- Sc3CrO6 (space group R-3): vdW-DF-cx spin moment at the Cr site 2.38 Bohr magnetons
- rock-salt AgCl: revPBE low-frequency dielectric constant 22 [experimental value: static permittivity = 12.3 (at 2 MHz)]
- CsMnBr$_{3}$ (space group P6$_{3}$/mmc): PBE0 calculated minimum direct energy gap 5.48 eV
- CsInCl$_{3}$ (space group I4/m): DFT-PBE (remark: it relaxed far from the starting structure) calculated minimum direct energy gap 2.02 eV [experimental value: optical gap = 2.9 eV (charge-ordered distorted double perovskite, 300 K, optical absorbance in diamond anvil cell)]